Calculated properties

WTi (P4/mmm, #123); PET-OMat-S (machine-learned potential); mean atomic volume: 16.6 Å3/atom
MnBaSb2 (I4/mmm, #139), +1% biaxial strain in the (001) plane; PBE; maximum local spin moment: 3.807 μ_B; ΔE vs. the undeformed cell: 1.428 meV/atom; average in-plane stress (tensile positive): 0.740 GPa [experiment: MnBaSb2 (I4/mmm): ordered moment = 3.95 μB (for Mn, at 4 K, by neutron diffraction, on a single crystal)]